DFT results

With HSE06+D3, we obtain for PbI2 in P63/mmc a magnetization M of 0.00 Bohr magnetons per atom.

Calculations on M'-fergusonite erbium tantalate with PBEsol, fully quasi-harmonic yield a direction-averaged CLTE (PBEsol, full QHA, T = 300 K) of 8.7 10⁻⁶/K.

Calculations on LiPtGa$_{2}$ in Fm$\bar{3}$m (compare: mixture) with DFT-PBEsol yield a V$_{PBEsol}$ of 14.08 A^3/atom and an E$_{f}$ (PBEsol) of -0.639 eV per atom. Measurements on LiPtGa2 (Fm-3m) find a volume of 13.87 Å³/atom (diffraction).

With DFT (r2SCAN), we obtain for PbY$_{4}$Ge$_{3}$O$_{14}$ in R$\bar{3}$m an electron DOS mass of 0.48 mₑ, a minimum directional electron effective mass of 0.46 mₑ, an electron effective mass in the heaviest direction of 0.58 mₑ, a splitting between the lowest and next conduction bands at the conduction band minimum of 1.88 eV, a hole DOS mass of 6.95 mₑ and a m$_{h}$* along the lightest direction of 1.30 mₑ.

With GW (G₀W₀@r2SCAN), we obtain for In3AlSe5S in Pm a calculated band-gap energy of 1.63 eV.

With DFT (r2SCAN), we obtain for YSc$_{2}$SbTe$_{2}$ in P6$_{3}$/mmc a photon-energy span of the hyperbolic band of 0.00 eV, a chroma √(a*² + b*²) of 4, a L* of 61, an a* value of 4, a b* (yellowness/blueness) of -2 and a minimum principal-axis plasma energy ħω_p,min of 3.06 eV.

Calculations on α-Pb3V2O8 in C2 with r2SCAN, of the electrons alone, at long wavelengths yield a refractive index of 2.236 and a Δn of 0.167.

With DFT (r2SCAN), we obtain for CaAl in Cmcm a volume of 27.5 A^3/atom.

With r2SCAN, harmonic, we obtain for BaPbF4 in R-3m a softest optical mode frequency at the Γ point (r2SCAN, negative for an unstable mode) of 43 1/cm, a r2SCAN wavenumber of the highest optical mode at Γ excluding the non-analytical term of 297 1/cm, a lowest wavenumber of the cell-doubling phonons calculated with r2SCAN (negative if imaginary) of 25 1/cm, a frequency of the most unstable phonon mode from r2SCAN (negative, or 0 if all modes are stable) of 0 1/cm, a phonon cutoff frequency from r2SCAN of 338 1/cm and a r²SCAN mean phonon frequency of 165 1/cm.

Calculations on LaZn$_{2}$Ga$_{2}$ in I4/mmm with phonons alone in PBEsol, at 300 K yield an electron λ$_{mfp}$(300 K) of 9.4 nm.

With r2SCAN+rVV10, we obtain for Na3PS4 in Pmn21 a mass density of 1.87 g/cc, a ΔE vs. competing phases of 76 meV atom⁻¹ and a cohesive energy E$_{c}$ of 3.39 eV per atom. Experimentally, Na3PS4 (cubic, I-43m) has a density of 2.2 g/cm³ (approximate value).

With DFT (r2SCAN), we obtain for alpha-calcium borohydride in Fddd a volume of 9.5 A^3/atom.

Calculations on Na$_{2}$Sr$_{6}$N$_{3}$ in R$\bar{3}$m with DFT (r2SCAN) yield a volume of 31.5 A^3/atom.

With r2SCAN with spin-orbit coupling, we obtain for sodium telluride in Fm$\bar{3}$m a r²SCAN valence-band split-off gap Δ$_{so}$ of 0.744 eV, a VBM spin splitting (r2SCAN) of 0.000 meV, a valence-band-edge Rashba constant calculated with r²SCAN of 0.00 eV Å, a spin splitting at the bottom of the conduction band with the r2SCAN meta-GGA of 0.000 meV and a r²SCAN conduction-band-edge Rashba constant of 0.00 eV Å.

Calculations on ThRu$_{2}$Si$_{2}$ in I4/mmm with DFT (r2SCAN) yield a spin polarization of the current (negative for minority spin) of 0.0 %.

With r2SCAN, averaged at 300 K, we obtain for Dion–Jacobson rubidium calcium tantalate a direction-averaged hole mass of 3.39 mₑ.

Calculations on sodium bismuthide in Fm$\bar{3}$m (temperature: 300) with PET-OMAD, anharmonic (SCPH) (on a structure that the potential relaxed and DFT didn't) yield a minimum static SCPH frequency in the supercell at room temperature with a machine-learning interatomic potential of 19 1/cm, a static-limit frequency of the lowest-lying mode that doubles the unit cell, from SCPH at room temperature with a machine-learned force field of 26 1/cm, a static-limit frequency of the softest q = 0 optical phonon (if polar) at room temperature from SCPH with a machine-learned force field of 74 1/cm, an anharmonicity metric σ$_{A}$ (MLFF-based SCPH, T = 300 K) of 0.36, a F$_{vib}$(300 K, SCPH, MLIP) of -63.2 meV atom⁻¹ and a lowest temperature of dynamical stability from SCPH with an MLIP of 0.0 K.

With DFT-PBEsol, we obtain for sodium carbonate in Cc (remark: without LO-TO splitting) a highest phonon wavenumber at q = 0 (without LO–TO splitting) of 1433 1/cm. When Na2CO3 (C2/m) is measured, the highest zone-centre phonon is 1425 cm⁻¹ (film, 80 K, infrared absorption).

Calculations on Lu$_{2}$IrSiTe in R3m with DFT (r2SCAN) yield a v$_{F}$ (rms) of 5.29 10⁵ m/s and an ω$_{p}$,mid/ω$_{p}$,min of 6.0.

Calculations on BaHgS$_{2}$ in Pmc2$_{1}$ with r2SCAN, of the electrons alone, at long wavelengths yield a Δn of 0.038 and a refractive index of 2.475.

Calculations on Sb8O11 in Imm2 with r2SCAN with independent particles and HSE06's gap yield an independent-particle electronic dielectric constant of 4.72, a spread in the absorption edge across light polarizations of 0.64 eV, a theoretical maximum solar cell efficiency for a film 500 nm thick of 7.2 % and an α at λ = 589 nm of 0.00 per μm.

Calculations on NaAlSi$_{3}$O$_{8}$ in C2 with HSE06, on the structure from r2SCAN yield an optical dielectric constant ε$_{∞}$ calculated with HSE06 of 2.16.

With r2SCAN, for the best-conducting or the mean polarisation, we obtain for Sc$_{3}$HfC$_{2}$ in R$\bar{3}$m (remark: above a zero of ε1 at 1.11 eV that is too damped to count) a ħω_p of the lowest plasmon (most conductive polarisation or polarisation average) of 15.09 eV.

With r2SCAN+rVV10, we obtain for cubic perovskite cesium lead iodide a mass density of 4.86 g/cc, a ΔE vs. competing phases of 59 meV atom⁻¹ and a cohesive energy E$_{c}$ of 2.79 eV per atom.